formula & symmetry & case & observed & theory & remark & result \\
\hline
Tl2PdCl3Br & Amm2 & - & - & r2SCANh & doubtful & calculated largest Eg near the Fermi energy 1.788 eV \\
(0001) A-type gadolinia surface & - & 5.8 Å thick layer & - & r²SCAN & - & E_vac − E_VBM 6.15 eV \\
Nb3Ge2 & P4/mbm & neutral missing Nb atom (4-fold site), simulation box of 30 atoms & - & HISS & - & near-Fermi-level density of states (DOS, window half-width ≈ 0.4 eV) 0.342 states/eV per atom \\
CaPt2AlGe & P4/nmm & - & - & PET-OMat-S (machine-learned potential) & - & heat of formation -0.92 eV per atom \\
Li5C9PO10 & Cm & widely separated impurity pair & - & r²SCAN & - & pairwise interaction energy ΔE_int (positive = repulsive) -2.475 eV \\
Cs2IrCl4Br2 & I4/mmm & - & - & PBEsol & - & magnetization M 0.11 Bohr magnetons per atom \\
Ni2VS4 & Imma & - & - & PBEsol+DMFT & - & long-time d-shell moment in the paramagnet (maximum over sites) 0.747 μ_B; largest equal-time local magnetic moment of any d shell 1.936 μ_B \\
Y2HfN3 & P-3m1 & - & - & vdW-DF-cx & - & near-Fermi-level density of states (DOS, window half-width ≈ 0.4 eV) 0.186 states/eV per atom \\
Mg3Cd3S2Se4 & Cm & neutral S-on-Se antisite defect (site 2 of 4), pure-element reservoirs, 36-atom supercell & - & MACE-MPA-0 (machine-learned potential) & - & defect formation energy -0.19 eV \\
Ga3B15P16O2 & Cm & two solute atoms near each other & - & LDA & doubtful: it includes the strain energy of another functional's geometry & pairwise interaction energy ΔE_int (positive = repulsive) -1.466 eV \\
(11-20) Na2Li2CaBi2 surface & R-3m & 12.3 Å thick layer & - & HSE06 & - & electron affinity (EA) 3.05 eV \\
dititanium carbide (Ti2C) & - & (100)-cut slab, film thickness ~10 Å & - & LDA & - & E_vac − EF 3.02 eV \\
AgNCO & Cmcm & Cl substituting for O, 25% Cl & undoped AgNCO (Cmcm): optical gap 4.0 eV (optical) & rVV10 & - & calculated largest Eg near the Fermi energy 2.541 eV; calculated E_gap (HOMO-LUMO) 0.000 eV \\
(110) Ru3GeSi2 surface & P4/mmm & 8.3 Å thick layer & - & HSE06 & - & near-Fermi-level density of states (DOS, window half-width ≈ 0.2 eV) 0.255 states/eV per atom \\
Y2ZnAl & P4/mmm & neutral missing Y atom, simulation box of 32 atoms & - & r²SCAN & - & mean radial shift ⟨Δr⟩ of the defect's first neighbours (negative if inward) -0.072 Å; maximum host-atom displacement Δr_max 0.491 Å \\
Hf2ZrFe4Ge4 & C2/m & neutral Hf-on-Ge antisite defect (6-fold site), simulation box of 33 atoms & - & r²SCAN & doubtful: the cells may differ in a second way, such as a distortion that only some of them made, so their differences needn't come from the stated change & near-Fermi-level density of states (DOS, window half-width ≈ 0.4 eV) 0.550 states/eV per atom; spin polarisation in the vicinity of the Fermi level -32.68 % \\
(110) Sc2RuCo surface & Fm-3m & 4.4 Å thick layer & - & PBEsol & - & near-Fermi-level density of states (DOS, window half-width ≈ 0.2 eV) 1.466 states/eV per atom; spin polarisation in the vicinity of the Fermi level -53.65 %; maximum spin magnetic moment on a single atom 0.697 μ_B \\
CdHgTe2 & Pm & Ga atom occupying a Hg lattice site (site 1 of 3), substituted fraction x = 1/6 & - & r²SCAN & - & calculated E_gap (HOMO-LUMO) 0.000 eV \\
YPt2Cu & I4/mmm & - & - & PBEsol & - & near-Fermi-level density of states (DOS, window half-width ≈ 0.2 eV) 0.321 states/eV per atom; average Fermi velocity 6.530 10⁵ m/s; shear modulus (VRH average) 54.77 GPa; Young's modulus (Voigt–Reuss–Hill average) 147.5 GPa; C11 199.1 GPa; C12 139.1 GPa \\
Sr2CaLaTe4 & P2/m & - & - & HSE06 & - & bulk elastic modulus 41 GPa \\
ScHfCo4 & F-43m & neutral Co vacancy, 24-atom cell & - & r²SCAN & - & mean radial shift ⟨Δr⟩ of the defect's first neighbours (negative if inward) -0.049 Å; maximum host-atom displacement Δr_max 0.058 Å \\
In4NP2As & P1 & - & - & r²SCAN & - & cell parameter a 4.042 Å; lattice parameter b 7.019 Å; cell length c 7.029 Å \\
Mg3RhPd2Ga3 & P-62m & neutral Rh-on-Mg antisite defect, simulation box of 27 atoms & - & PBEsol & - & near-Fermi-level density of states (DOS, window half-width ≈ 0.4 eV) 0.397 states/eV per atom \\
Ta2NbC3 & P-3m1 & - & - & r²SCAN & - & cell parameter a 3.159 Å; cell length c 15.49 Å \\